Simulation summary

## NaIrTe2 (P63/mmc), +1.5% biaxial strain in the (0001) plane
PET-OMat-S (machine-learned potential) results
volume per atom: 26.9 Å³/atom

## Mg₂Y (Fd3̄m)
HSE06 hybrid DFT results
computed energy gap: 0.00 eV

## wurtzite InAs (P63mc), -3% biaxial strain in the (0001) plane
BEEF-vdW results
computed energy gap: 0.00 eV
measured: InAs (wurtzite, P63mc): band gap = 0.44 eV (nanostructure, 300 K, polarized photocurrent spectroscopy)

## ordered Cd₀.₅Zn₀.₅Se (Pmc2₁)
GW (G₀W₀@r²SCAN) results
computed smallest valence-to-conduction band gap at the same k-point: 1.973 eV
measured: Cd0.5Zn0.5Se (alloy, F-43m): band gap = 2.1 eV (experimental value quoted from Adachi's 2009 compilation)